DFT results

Compound	Symmetry	Case	Theory	Remark	Result	observed
tetragonal YC2	I4/mmm	+2.25% shear strain between [001] and [100]	DFT-PBEsol	-	lowest Γ-point phonon frequency excluding acoustic modes (imaginary reported as negative) 340.0 cm^-1	-
Al2ScN3	I-4m2	-	DFT-PBEsol	-	cell volume per atom 11.7 Å3/atom	-
BN	Fmm2	-3% biaxial strain in the (010) plane	DFT (LDA)	-	cell volume per atom 8.2 Å3/atom	unstrained BN (F-43m): volume 5.91 Å³/atom (diffraction)
InScN2	R-3m	-	DFT-r2SCAN	-	cell volume per atom 12.1 Å3/atom	-
alpha-Sn	Fd-3m	-	DFT-PBEsol	-	cell volume per atom 34.9 Å3/atom	volume 34.19 Å³/atom (diffraction)
Al4P3N	P-43m	-	DFT (LDA)	-	E_f -0.74 eV per atom	-
NbAlO4	C2/c	-	DFT (LDA)	-	hole effective mass (harmonic mean over directions) 1.062 mₑ; Hill-averaged shear modulus G_H 110.2 GPa; modulus of elasticity (Hill average) 289.1 GPa; Poisson's ratio (Voigt–Reuss–Hill average) 0.311; speed of sound (longitudinal, polycrystalline) 8.515 km s⁻¹	-
ferroelectric NaNO2	-	+1% biaxial strain in the (010) plane, other dimensions held	DFT-r2SCAN	-	mean nearest-neighbor separation 1.560 angstrom; minimum first-shell coordination distance d_min of Na 2.440 angstrom	-
RbCl	R-3m	-	DFT-PBEsol	-	unit-cell parameter a 5.498 angstrom; lattice parameter c 6.735 angstrom; density ρ 3.417 g/cm3; mean nearest-neighbor separation 3.367 angstrom; average distance between Rb and its 8 nearest neighbours 3.367 angstrom	RbCl (cubic, Fm-3m): density 2.76 g/cm³ (298 K)
hcp Mg	-	-	DFT-PBEsol	-	bulk resistivity at room temperature 3.7 μΩ·cm	resistivity 4.45 μΩ cm (99% purity)
NiAs-type ScTe	-	-	DFT-PBE	-	density of states within about 0.2 eV of the Fermi energy 0.804 states/eV per atom; mean Fermi velocity ⟨v_F⟩ 3.298 10⁵ m/s	-
cubic AlAs	-	-	PET-OMAD-S (machine-learned potential)	-	Vickers hardness (empirical model) 5.518 GPa; speed of sound (longitudinal, polycrystalline) 5.607 km s⁻¹; polycrystalline shear wave velocity 3.145 km s⁻¹; Debye characteristic temperature from elastic data 366.9 K	microindentation hardness 4.8 GPa, longitudinal speed of sound 5.7 km/s (approximate, derived from GaAs/AlAs superlattice line frequencies with elastic model, along growth axis, Raman folded acoustic phonons), Debye temperature 417 K (cubic, 300 K)
MgHgS2	P-4m2	-2% uniaxial strain along [001]	PET-MAD-S 1.6+D3(BJ) (machine-learned potential)	-	E_strain 0.595 meV/atom; uniaxial stress σ (positive in tension) -0.386 GPa	-
Ga2CoRu	P4/mmm	-	PET-OMAD-S (machine-learned potential)	-	C44 104.5 GPa; Poisson's ratio (Voigt–Reuss–Hill average) 0.301; speed of sound (longitudinal, polycrystalline) 5.553 km s⁻¹; polycrystalline shear wave velocity 2.960 km s⁻¹; Debye characteristic temperature from elastic data 424.7 K	-
antifluorite Rb2Te	Fm-3m	-2% uniaxial strain along [001]	PET-OMAD-S (machine-learned potential)	-	E_strain 1.037 meV/atom; uniaxial stress σ (positive in tension) -0.326 GPa	-
hcp Y	-	at 3 GPa	DFT-r2SCAN	-	phonon contribution to the basal-plane electrical resistivity at room temperature 94.45 μΩ·cm; phonon contribution to the c-axis resistivity at room temperature 38.67 μΩ·cm; EPC constant λ 0.864; 300 K electron mean free path 1.782 nm	Y (P63/mmc) at ambient pressure: resistivity 72.5 μΩ cm (in the basal plane, 295 K, handbook value); Y (α, P63/mmc) at ambient pressure: electron–phonon coupling constant 0.3; Y (α, hcp, P63/mmc) at ambient pressure: resistivity 35 μΩ cm (along c, 298 K)
cubic NbC	-	at 4 GPa	PET-OMAD-S (machine-learned potential)	without LO-TO splitting	highest optical phonon frequency at Γ 535 cm^-1	NbC (Fm-3m) at ambient pressure: zone-centre TO phonon 17 THz (zone-centre optical mode, TO and LO not distinguished)
rock-salt LaSe	Fm-3m	+1.5% biaxial strain in the (001) plane	PET-OMat-S (machine-learned potential)	-	lowest Γ-point phonon frequency excluding acoustic modes (imaginary reported as negative) 161.2 cm^-1	-
IrCu	P-6m2	-	DFT-PBE	-	E_f 0.13 eV per atom	-
AlB2-type TiB2	-	-4.5% biaxial strain in the (0001) plane	DFT-PBEsol	doubtful	phonon contribution to the c-axis resistivity at room temperature 4.902 μΩ·cm; EPC constant λ 0.093	unstrained TiB2 (P6/mmm): resistivity 6.5 μΩ cm (single crystal, along c, 293 K)
YLiSe2	R-3m	-	r2SCAN+rVV10	-	hole effective mass (harmonic mean over directions) 0.675 mₑ	-
3C-SiC	F-43m	at 20 GPa	DFT-PBE	-	hole effective mass (harmonic mean over directions) 0.511 mₑ	SiC (3C, F-43m) at ambient pressure: hole mass 0.45 m_e
zinc-blende GaAs	F-43m	-	DFT-PBEsol	-	cell volume per atom 22.7 Å3/atom	volume 22.59 Å³/atom (diffraction)
AlGaInN3	P3m1	-1.6% biaxial strain in the (0001) plane	DFT-PBE	-	calculated bandgap 0.67 eV	-